Calculated properties

crystal; symmetry; case; functional; remark; result; experimental value
oldhamite (CaS); -; -; DFT-r2SCAN; -; "mass per unit volume 2.581 g/cm³; mean nearest-neighbour (NN) spacing 2.852 angstrom; unit-cell edge length a 5.705 angstrom; average of the 6 shortest interatomic distances from the S site 2.852 angstrom"; density 2.58 g/cm³ (oldhamite, cubic), a = 5.683 Å (cubic)
tetragonal CaO6PbZr2; #123; -; DFT-PBEsol; -; "mass per unit volume 6.262 g/cm³; mean nearest-neighbour (NN) spacing 2.217 angstrom; unit-cell edge length a 4.114 angstrom; unit-cell edge length c 8.238 angstrom; average of the 6 shortest interatomic distances from the Zr site 2.058 angstrom"; -
tetragonal CuNb2Ru; #99; -; DFT-PBEsol; -; "mass per unit volume 9.634 g/cm³; mean nearest-neighbour (NN) spacing 2.646 angstrom; unit-cell edge length a 3.213 angstrom; unit-cell edge length c 5.852 angstrom; average of the 14 shortest interatomic distances from the Nb site 2.912 angstrom"; -
cubic Cr4FeMnS8; #216; -1% uniaxial strain along [110]; DFT-PBEsol; not the ground state; "mass per unit volume 3.966 g/cm³; mean nearest-neighbour (NN) spacing 2.318 angstrom; minimum first-shell distance around Mn 2.311 angstrom; first-shell Mn bond distance (max.) 2.316 angstrom; average Poisson strain 0.316 %"; -
vacancy-ordered double perovskite Cl6Cs2Hf; -; -; DFT-PBE; -; "mass per unit volume 3.517 g/cm³; mean nearest-neighbour (NN) spacing 2.766 angstrom; unit-cell edge length a 10.74 angstrom; average of the 6 shortest interatomic distances from the Hf site 2.469 angstrom"; density 3.9 g/cm³ (single crystal), a = 10.395 Å (K2PtCl6 type)
rhombohedral CNTiW; #160; -; DFT-PBEsol; -; "mass per unit volume 10.83 g/cm³; mean nearest-neighbour (NN) spacing 2.115 angstrom; unit-cell edge length a 3.026 angstrom; unit-cell edge length c 14.95 angstrom; average of the 6 shortest interatomic distances from the W site 2.162 angstrom"; -
α-Gd; -; -; DFT-PBE; -; "mass per unit volume 7.793 g/cm³; mean nearest-neighbour (NN) spacing 3.594 angstrom; unit-cell edge length a 3.644 angstrom; unit-cell edge length c 5.828 angstrom; average of the 12 shortest interatomic distances from the Gd site 3.619 angstrom"; density 7.9 g/cm³ (hexagonal, single crystal, 298 K), a = 3.64, c = 5.8 Å (A3)
WReS2Se2; P-6m2; -; rev-vdW-DF2; -; "mass per unit volume 8.416 g/cm³; mean nearest-neighbour (NN) spacing 2.471 angstrom; unit-cell edge length a 3.293 angstrom; unit-cell edge length c 12.44 angstrom; average of the 6 shortest interatomic distances from the W site 2.544 angstrom"; -
tetragonal AsO6ScSr2; #123; -; DFT-PBEsol; -; "mass per unit volume 5.307 g/cm³; mean nearest-neighbour (NN) spacing 2.059 angstrom; unit-cell edge length a 3.976 angstrom; unit-cell edge length c 7.742 angstrom; average of the 6 shortest interatomic distances from the As site 1.905 angstrom"; -
orthorhombic Cd2MgSe4Sn; #25; -; DFT-PBE; -; "mass per unit volume 4.201 g/cm³; mean nearest-neighbour (NN) spacing 2.656 angstrom; unit-cell edge length a 4.320 angstrom; b 9.884 angstrom; unit-cell edge length c 6.330 angstrom; average first-shell bond length around the Se site 2.725 angstrom"; -
trigonal S2Se2SnTa; #156; -; PBE+D3(BJ); -; "mass per unit volume 6.722 g/cm³; mean nearest-neighbour (NN) spacing 2.582 angstrom; unit-cell edge length a 3.497 angstrom; unit-cell edge length c 12.17 angstrom; average of the 6 shortest interatomic distances from the Sn site 2.647 angstrom"; -
trigonal Ag2BiCu; #156; -; DFT-PBE; -; "mass per unit volume 9.858 g/cm³; mean nearest-neighbour (NN) spacing 2.777 angstrom; unit-cell edge length a 3.265 angstrom; unit-cell edge length c 8.911 angstrom; average of the 12 shortest interatomic distances from the Bi site 3.170 angstrom"; -
tetragonal Au2Zr; #139; -; DFT-PBEsol; -; "mass per unit volume 14.72 g/cm³; mean nearest-neighbour (NN) spacing 2.883 angstrom; unit-cell edge length a 3.540 angstrom; unit-cell edge length c 8.732 angstrom; average of the 10 shortest interatomic distances from the Zr site 2.902 angstrom"; a = 3.544, c = 8.732 Å (MoSi2 type)
hexagonal Ga2W; #194; -; DFT-PBEsol; -; "mass per unit volume 10.79 g/cm³; mean nearest-neighbour (NN) spacing 2.527 angstrom; unit-cell edge length a 3.927 angstrom; unit-cell edge length c 14.90 angstrom"; -
AgCuNiBi; F-43m; -; DFT-PBE; -; "mass per unit volume 10.51 g/cm³; mean nearest-neighbour (NN) spacing 2.825 angstrom; unit-cell edge length a 6.523 angstrom; average of the 8 shortest interatomic distances from the Bi site 2.825 angstrom"; -
orthorhombic KO6Sn2Y; #38; started as Cm; DFT-r2SCAN; -; "mass per unit volume 5.782 g/cm³; mean nearest-neighbour (NN) spacing 2.132 angstrom; unit-cell edge length a 8.098 angstrom; b 5.674 angstrom; unit-cell edge length c 5.768 angstrom; minimum distance from Sn to any other atom 2.006 angstrom"; -
orthorhombic AsIn3P2; #44; -; DFT-r2SCAN; -; "mass per unit volume 5.005 g/cm³; mean nearest-neighbour (NN) spacing 2.570 angstrom"; -
hexagonal F3LiV; #194; -; DFT-PBEsol; not the ground state; "mass per unit volume 2.361 g/cm³; mean nearest-neighbour (NN) spacing 1.851 angstrom; unit-cell edge length a 5.674 angstrom; unit-cell edge length c 5.795 angstrom; average of the 6 shortest interatomic distances from the V site 2.070 angstrom"; -
rhombohedral Cd2Ge2I3N3; #146; -; DFT-r2SCAN; -; "mass per unit volume 5.355 g/cm³; mean nearest-neighbour (NN) spacing 2.299 angstrom; unit-cell edge length a 5.768 angstrom; unit-cell edge length c 25.60 angstrom; average of the 2 shortest interatomic distances from the I site 3.116 angstrom"; -
CdMgSSe; R3m; -; DFT-PBEsol; -; "mass per unit volume 4.058 g/cm³; mean nearest-neighbour (NN) spacing 2.520 angstrom; unit-cell edge length a 4.154 angstrom; unit-cell edge length c 20.36 angstrom; average of the 4 shortest interatomic distances from the Mg site 2.511 angstrom"; -
In6Sb5N; P31m; -; DFT-r2SCAN; -; "mass per unit volume 5.872 g/cm³; mean nearest-neighbour (NN) spacing 2.551 angstrom; unit-cell edge length a 7.675 angstrom; unit-cell edge length c 7.271 angstrom; average of the 4 shortest interatomic distances from the Sb site 2.842 angstrom"; -
cubic Co3O4; #227; -; DFT-PBEsol; doubtful; "mass per unit volume 6.430 g/cm³; mean nearest-neighbour (NN) spacing 1.868 angstrom; unit-cell edge length a 7.923 angstrom; average first-shell bond length around the Co site 1.892 angstrom"; density 6.07 g/cm³ (cubic, 298 K), a = 8.09 Å (H1_1 (spinel type), diffraction)
NiPdSi2; P21; -; DFT-PBEsol; -; "mass per unit volume 7.281 g/cm³; mean nearest-neighbour (NN) spacing 2.399 angstrom; unit-cell edge length a 4.482 angstrom; b 4.848 angstrom; unit-cell edge length c 4.649 angstrom; conventional unit-cell parameter β 92.42 °"; -
cubic AlO6SbSr2; #225; -; DFT-r2SCAN; -; "mass per unit volume 5.935 g/cm³; mean nearest-neighbour (NN) spacing 2.087 angstrom; unit-cell edge length a 7.775 angstrom; average of the 6 shortest interatomic distances from the Al site 1.915 angstrom"; -
hexagonal BiNNa6; #187; -; DFT-PBEsol; -; "mass per unit volume 3.109 g/cm³; mean nearest-neighbour (NN) spacing 2.698 angstrom; unit-cell edge length a 5.059 angstrom; unit-cell edge length c 8.699 angstrom; average of the 5 shortest interatomic distances from the Bi site 2.953 angstrom"; -
cubic ordered Sn0.375Si0.125Ge0.5; #215; +1.6% biaxial strain in the (001) plane; DFT-PBE; -; "mass per unit volume 4.964 g/cm³; mean nearest-neighbour (NN) spacing 2.572 angstrom; minimum first-shell distance around Si 2.504 angstrom; first-shell Si bond distance (max.) 2.504 angstrom; perpendicular strain ε_⊥ along the (001) normal -1.337 %"; -
orthorhombic ordered GaAs0.25Sb0.75; #65; -; DFT-r2SCAN; -; "mass per unit volume 6.736 g/cm³; mean nearest-neighbour (NN) spacing 2.887 angstrom; unit-cell edge length a 6.534 angstrom; b 14.36 angstrom; unit-cell edge length c 3.778 angstrom; average of the 13 shortest interatomic distances from the Ga site 3.254 angstrom"; -
orthorhombic Cd2O3Zn; #44; -; DFT-r2SCAN; -; "mass per unit volume 6.404 g/cm³; mean nearest-neighbour (NN) spacing 2.045 angstrom; unit-cell edge length a 3.421 angstrom; b 10.41 angstrom; unit-cell edge length c 4.923 angstrom; average of the 4 shortest interatomic distances from the O site 2.123 angstrom"; -
tetragonal Bi2O2Te; #139; -; DFT-PBEsol; -; "mass per unit volume 9.650 g/cm³; mean nearest-neighbour (NN) spacing 2.549 angstrom; unit-cell edge length a 3.968 angstrom; unit-cell edge length c 12.62 angstrom; average of the 20 shortest interatomic distances from the Te site 3.645 angstrom"; a = 3.98, c = 12.7 Å (tetragonal layered)
orthorhombic GeHf2SiTe8; #47; -; DFT-r2SCAN; -; "mass per unit volume 6.550 g/cm³; mean nearest-neighbour (NN) spacing 2.791 angstrom; unit-cell edge length a 4.144 angstrom; b 9.505 angstrom; unit-cell edge length c 9.518 angstrom; average of the 6 shortest interatomic distances from the Hf site 2.833 angstrom"; -
Li3Si; Pm-3m; -; DFT-PBEsol; -; "mass per unit volume 1.355 g/cm³; mean nearest-neighbour (NN) spacing 2.767 angstrom; unit-cell edge length a 3.913 angstrom; average of the 12 shortest interatomic distances from the Li site 2.767 angstrom"; -
cubic GePd; #198; -; DFT-PBE; -; "mass per unit volume 9.189 g/cm³; mean nearest-neighbour (NN) spacing 2.664 angstrom; unit-cell edge length a 5.058 angstrom; average of the 13 shortest interatomic distances from the Pd site 2.902 angstrom"; -